compound & space group & case & functional & result & measured \\
\hline
Ni-Ru-Al compound Ni$_{3}$Ru$_{2}$Al$_{3}$ & Pmm2, #25 & - & PET-OMat-S (machine-learned potential) & lowest ω$_{opt}$(Γ) (< 0 if imaginary) 127.8 cm^-1 & - \\
cubic cadmium sulfide & F$\bar{4}$3m, #216 & - & PW91 & calculated E$_{gap}$ 1.02 eV & band gap = 2.42 eV (sphalerite, 298 K) \\
Li$_{3}$FeB$_{3}$O$_{7}$ & P$\bar{1}$, #2 & - & PBE+U & highest spin magnetic moment among all atomic sites 3.740 μ_B & - \\
zinc-blende cadmium oxide & - & - & PBEsol+D3 & calculated E$_{gap}$ 0.00 eV & CdO (phase not stated): band gap = 0.84 eV (low-temperature data where available) \\
LiV$_{2}$O$_{5}$ (lithium vanadium oxide) & Pmn2$_{1}$, #31 & - & PBE+U & total magnetic moment per atom 0.12 μ_B/atom & - \\
scheelite-type potassium pertechnetate & - & at 9 GPa & MACE-MPA-0 (machine-learned potential) & lowest ω$_{opt}$(Γ) (< 0 if imaginary) 76.64 cm^-1 & - \\
HfZrGe2O8 & C2/m & - & SevenNet-0 (machine-learned potential) & E$_{form}$ -2.37 eV per atom & - \\
calcite calcium carbonate & R$\bar{3}$c, #167 & - & WC & average volume per atom 12.2 Å^3/atom & volume = 12.27 Å³/atom (diffraction) \\
La$_{3}$PbC (lanthanum lead carbide) & Pm$\bar{3}$m, #221 & - & SCAN & Poisson's ratio (Voigt–Reuss–Hill average) 0.223; polycrystalline longitudinal sound velocity 4.063 km/s; isotropic aggregate V$_{S}$ 2.426 km/s; Θ$_{D}$ (elastic) 261.5 K & - \\
4H-silver & P6$_{3}$/mmc, #194 & - & PET-OMat-S (machine-learned potential) & lowest ω$_{opt}$(Γ) (< 0 if imaginary) 47.92 cm^-1 & - \\
TaPbSe$_{2}$ (tantalum lead selenide) & P$\bar{6}$m2, #187 & - & SevenNet-0 (machine-learned potential) & E$_{form}$ -0.66 eV per atom & - \\
Li4Ti2PbSiO10 & P-4m2 & on the lattice of Li4Ti2SiGeO10 & WC & calculated E$_{gap}$ 2.24 eV & - \\
K$_{2}$LiFeF$_{6}$ (potassium lithium iron fluoride) & P$\bar{3}$m1, #164 & - & r²SCAN & highest spin magnetic moment among all atomic sites 4.233 μ_B & - \\
SnGe$_{3}$ (tin germanide) & P$\bar{3}$m1, #164 & -1.6% biaxial strain in the (0001) plane & PET-OMat-S (machine-learned potential) & lowest ω$_{opt}$(Γ) (< 0 if imaginary) 36.14 cm^-1 & - \\
LiBa$_{2}$ReO$_{6}$ (lithium barium rhenium oxide) & Fm$\bar{3}$m, #225 & on the lattice of LiSr2ReO6 & mBJ & calculated E$_{gap}$ 2.84 eV & - \\
zinc-blende gallium arsenide & F$\bar{4}$3m, #216 & - & LDA & average volume per atom 22.4 Å^3/atom & volume = 22.59 Å³/atom (diffraction) \\